Simulation summary

UCoGa5 in P4/mmm, +1% (001) biaxial strain by r2SCAN -> lattice constant a 4.244 Å, lattice constant c 6.583 Å, density 9.041 g/cm³, mean distance to the nearest neighbour 2.604 Å, shortest distance from Co to its first shell of neighbours 2.473 Å, longest distance from Co to its first shell of neighbours 2.473 Å; vs experiment: unstrained UCoGa5 (P4/mmm): a = 4.236, c = 6.728 Å; unstrained UCoGa5 (HoGa5Co type, P4/mmm): density 8.88 g/cm³ (single crystal, X-ray density, X-ray diffraction)
Ca2Ni2Al in Immm by MACE-MPA-0 (machine-learned potential) -> volume 20 Å³/atom
Li2CaMgI6 in R3 by SevenNet-l3i5 (machine-learned potential) -> formation energy -1.4 eV/atom
NiCo3 in P4/nmm by WC -> calculated band gap 0.0 eV
V2RhPt in Cmmm by PBEsol -> formation energy -0.5 eV/atom
RuCu in Pm-3m by optB86b-vdW -> formation energy 0.5 eV/atom
PbCd4S3Se2 in Imm2 by r²SCAN+rVV10 -> formation energy -0.7 eV/atom
SrAuS2 in R-3m by MACE-MPA-0 (machine-learned potential) (remark: without LO-TO splitting) -> highest zone-center phonon frequency 326 cm-1
Cu9In2Ge in I4/mmm, I4/mmm order with 67% unlike pairs by PET-OMat-S (machine-learned potential) -> bulk modulus 111 GPa
Ga3PAs2 in I-4m2 by MN15 -> calculated band gap 3.0 eV
ordered Rb0.5K0.5PbAs in P3m1 by HSE06 -> calculated smallest direct gap 0.826 eV, hole mass (harmonic mean over directions) 0.387 m_e
Ga4AlBAs6 in P3m1 by r²SCAN0 -> calculated smallest direct gap 1.620 eV
Mg2SnS4 in I-42m by r2SCAN (remark: doubtful) -> hole mass (harmonic mean over directions) 0.803 m_e
C4H5NO4S in P-1, +1% biaxial strain in the (100) plane by rVV10 -> calculated band gap 3.5 eV
Nb2SnVS8 in Pmm2 by HSE06+D3(BJ) -> largest spin moment on one atom 1.542 μB
Fe4Co3PdB4 in Amm2, [100], [010] shear strain component = +1.8% by PBEsol -> net magnetic moment 0.8 μB/atom